Compound; Symmetry; System; Method; Remark; Result; measured
Ba2As3P3; Cm; -; TPSS; -; hole mass (harmonic mean over directions) 0.553 m_e; -
In2Al3PAs4; P1; neutral phosphorus on the indium site (next to 4 As), cell size N_atoms = 30; DFT-r2SCAN; -; "calculated widest gap near the Fermi level 0.616 eV; calculated gap between filled and empty levels 0.475 eV"; -
strontium trisulfide; -; (100) film, thickness ≈ 13 Å; DFT-PBEsol; -; "lattice constant a 3.855 Å; lattice constant b 6.645 Å; mean distance to the nearest neighbour 2.308 Å; height between the outermost atoms 12.57 Å"; -
Sn5Ge7; P3; -; DFT (LDA); -; density of states within about 0.4 eV of the Fermi level 0.127 states/eV per atom; -
Ta2WSe4Te2; P3m1; iodine at the selenium position (site 2 of 4), site fraction 1/16; r2SCAN+rVV10; -; substitution energy -0.1 eV; -
InAl2NP2; Imm2; neutral vacant indium site, relative to the pure elements, supercell of 30 atoms; r2SCAN+D3(BJ); doubtful: it includes the strain energy of another functional's geometry; formation energy 4.8 eV; -
Pt3Te8; R-3; -; DFT-PBEsol; -; formation energy -0.3 eV per atom; -
BeZn8Te9; R3m; far configuration; PET-MAD-S 1.6+D3(BJ) (machine-learned potential); -; interaction energy of the pair (negative for attraction) -0.045 eV; -
Li2AuSn2; Fddd; silver at the gold position, site fraction 1/6; DFT-HSE06; -; substitution energy 0.7 eV; -
MgPb2Sn2S5(11-20) slab; R3m; 4.0-Å-thick slab; DFT-HSE06; -; ionization energy 5.3 eV; -
gamma-silicon nitride; -; niobium at the silicon position (6-fold site), doped with 16.7% niobium; sX-LDA; doubtful: a hybrid seldom loses a moment, so this one has probably kept a false state from its start; "calculated widest gap near the Fermi level 1.353 eV; calculated gap between filled and empty levels 0.000 eV; net spin moment of the cell 0.111 μB; largest spin moment on one atom 0.088 μB"; undoped Si3N4 (cubic spinel, Fd-3m): band gap = 4.8 eV (powder, soft X-ray absorption and emission spectroscopy)
V3GaC(110) slab; Cmcm; 5.7-Å-thick slab; r2SCAN+SOC; -; work function 3.7 eV; -